Simulation summary

DD-r2SCANH predicts that tetragonal Zn$_{4}$O$_{3}$S in I$\bar{4}$2m, #121 (pressure: 8 GPa) has a computed E$_{gap}$ of 3.13 eV. TPSS gives tetragonal Al$_{3}$BN$_{2}$P$_{2}$ in P$\bar{4}$m2, #115 ((001)-plane biaxial strain: +1.6%) a computed E$_{gap}$ of 0.70 eV. DFT-HSE06 predicts that zincblende MgSe in F$\bar{4}$3m, #216 (ε$_{biax}$ = +1.6% in the (001) plane, all other strains zero) has a computed E$_{gap}$ of 3.47 eV. As measured, unstrained MgSe (zinc blende, F-43m) has a band gap of 4.05 eV (300 K). DFT (LDA) predicts that orthorhombic CaCdCu$_{4}$O$_{6}$ in Pmm2, #25 has a computed E$_{gap}$ of 0.00 eV. HISS+SOC gives monoclinic Tl$_{3}$SeCl in C2/m, #12 a computed E$_{gap}$ of 0.62 eV. LAK gives cubic TiFeCuIn in F$\bar{4}$3m, #216 (remark: not the ground state; doubtful) a computed E$_{gap}$ of 0.00 eV. PBEsol+D3(BJ) gives rhombohedral RbZn$_{2}$BO$_{3}$Cl$_{2}$ in R32, #155 (pressure: 1.5 GPa) a computed E$_{gap}$ of 3.90 eV. Experiment gives RbZn2BO3Cl2 (R32) at ambient pressure an optical gap of 6.26 eV (UV absorption). DFT-HSE06 gives orthorhombic Sb$_{2}$Se$_{3}$ in Fdd2, #43 a computed E$_{gap}$ of 1.18 eV. Experiment gives Sb2Se3 (orthorhombic, Pnma) a band gap of 1.2 eV (0 K, approximate). HSE03 predicts that Ca2Mg2AsSe2Cl in Imm2 has a computed E$_{gap}$ of 2.14 eV. WC predicts that cubic Cu$_{7}$Ga in Fm$\bar{3}$m, #225 (at the lattice parameters of Cu$_{7}$Si) has a computed E$_{gap}$ of 0.00 eV. DD-RSH-CAM gives Cu2HgBrCl2I in P1 (+0.8% biaxial strain in the (001) plane) a computed E$_{gap}$ of 2.85 eV. LDA (VWN) predicts that SiGe in P-6m2 has a computed E$_{gap}$ of 0.23 eV. In experiments on Si0.5Ge0.5 (alloy, amorphous), the optical gap is 1.43 eV (film, hydrogenated a-Si,Ge:H, about 50 at.% Ge, magnetron sputtered, Tauc plot). PBEsol+D3 gives NaNO2 in Imm2 (at 2.5 GPa) a computed E$_{gap}$ of 2.19 eV. In the lab, NaNO2 (Imm2) at ambient pressure shows an optical gap of 3.14 eV (single crystal, 298 K, approximate, optical absorption edge). GLLB-SC predicts that monoclinic ordered Mg$_{0.5}$Zn$_{0.5}$S$_{0.75}$Se$_{0.25}$ in Pm, #6 (+0.8% axial strain in the [010] direction) has a computed E$_{gap}$ of 3.99 eV. M08-HX predicts that triclinic ordered LiIn$_{0.5}$Al$_{0.5}$Se$_{0.5}$S$_{1.5}$ in P1, #1 ((001)-plane biaxial strain: +1.6%) has a computed E$_{gap}$ of 5.92 eV. rev-vdW-DF2 gives cubic Ca$_{3}$Y in Pm$\bar{3}$m, #221 a computed E$_{gap}$ of 0.00 eV. DFT-PBEsol predicts that trigonal YAlN$_{2}$ in P3m1, #156 (+3% axial strain in the [1$\bar{1}$00] direction) has a computed E$_{gap}$ of 1.78 eV. TPSS predicts that hexagonal Ca$_{3}$BAsO$_{3}$ in P6$_{3}$/mmc, #194 has a computed E$_{gap}$ of 2.41 eV. DFT-HSE06 gives orthorhombic RuGa$_{2}$ in Fddd, #70 a computed E$_{gap}$ of 0.57 eV. Experimentally, it has a band gap of 0.36 eV (polycrystal, 95% dense, Arrhenius fit of resistivity above 500 K). r2SCANh predicts that tetragonal BaAu$_{2}$Te$_{2}$ in I4/mmm, #139 has a computed E$_{gap}$ of 0.86 eV. DFT-HSE06 gives tetragonal Rh$_{3}$Co$_{2}$ in I4/mmm, #139 a computed E$_{gap}$ of 0.00 eV. BLYP predicts that rhombohedral NaLaBi$_{2}$O$_{6}$ in R3, #146 has a computed E$_{gap}$ of 0.56 eV. DFT-HSE06 gives Mg3BeTe4 in P-43m a computed E$_{gap}$ of 3.26 eV. OFR2 gives Zn2SnTe4 in P-42m a computed E$_{gap}$ of 0.00 eV. DFT-HSE06 gives cubic Mn$_{3}$CdN in Pm$\bar{3}$m, #221 (remark: not the ground state) a computed E$_{gap}$ of 0.00 eV. DFT-HSE06 predicts that Zn3V2O8 in P-1 (at 5 GPa) has a computed E$_{gap}$ of 4.21 eV. In experiments on Zn3V2O8 (Cmce) at ambient pressure, the band gap is 2.96 eV (powder, UV-vis absorption edge with integrating sphere). DFT-HSE06 predicts that tetragonal SnPb$_{2}$CGe$_{2}$ in I$\bar{4}$m2, #119 (+1.8% [001]/[110] shear strain) has a computed E$_{gap}$ of 0.00 eV. HISS gives monoclinic La$_{2}$LuY$_{3}$Bi$_{6}$ in C2/m, #12 a computed E$_{gap}$ of 0.00 eV. HISS gives tetragonal YPt$_{2}$Cu in P4/mmm, #123 a computed E$_{gap}$ of 0.00 eV. HSE06+D3(BJ) predicts that Ti2HgCl4 in C2/m (at 1 GPa) has a computed E$_{gap}$ of 0.56 eV. DFT-r2SCAN predicts that rhombohedral ScNaSe$_{2}$ in R3m, #160 has a computed E$_{gap}$ of 1.81 eV. DFT-HSE06 predicts that monoclinic Ca$_{3}$Hf$_{2}$ZrBi$_{6}$ in C2/m, #12 has a computed E$_{gap}$ of 0.00 eV.